rhombohedral RbLaS₂ (R3̄m, #166), (0001)-plane biaxial strain: -1%; PBE; elastic strain energy 1.741 meV per atom; average of the two in-plane principal stresses (tension taken as positive) -0.853 GPa
monoclinic ordered SnSe₀.₂Te₀.₈ (C2/m, #12); PET-OMat-S (machine-learned potential); average volume per atom 31.8 Å3/atom
rhombohedral V₂NP (R3̄m, #166); PET-OMat-S (machine-learned potential); incompressibility 211 GPa
orthorhombic ordered W₀.₂₅Mo₀.₇₅Te₂ (Imm2, #44); optB88-vdW; enthalpy of formation -0.13 eV atom⁻¹
LiCr3O8 (Pnnm), +2% uniaxial strain along [001]; PBEsol (remark: not the ground state); magnetic moment 0.25 μB/atom
monoclinic Pb₃As₂O₈ (C2, #5); PBE+U; computed bandgap energy 3.15 eV
monoclinic Nb₈CN₇ (C2/m, #12), -0.5% [100] uniaxial strain; optB88-vdW; density of states within about 0.4 eV of the Fermi energy 0.283 states/eV per atom
TiTaWSi6 (P2); r²SCAN; enthalpy of formation -0.42 eV atom⁻¹
orthorhombic Li₂CoCl₄ (Cmmm, #65), -4.5% (001) biaxial strain, out-of-plane dimension fixed; PBE; magnetic moment 0.43 μB/atom; vs measured: unstrained Li2CoCl4 (Cmmm): saturation moment per atom 0.34 μB (powder, in a saturating field, 2.5 K, SQUID magnetisation at 70 kOe)
alpha-tantalum hemicarbide (P3̄m1, #164), +2% (0001) biaxial strain, out-of-plane dimension fixed; PBEsol (remark: without LO-TO splitting); highest Γ-point phonon frequency 633 cm-1
monoclinic MnPtNi₂ (C2/m, #12); PBE; mass density 11.80 g/cm³; mean nearest-neighbour distance 2.588 Å; lattice parameter along the a axis 8.632 Å; b-axis length 2.711 Å; c 4.511 Å; ∠(a, c) of the conventional cell 101.7 degrees
MgSiN2 (P3m1); PBEsol; enthalpy of formation -0.92 eV atom⁻¹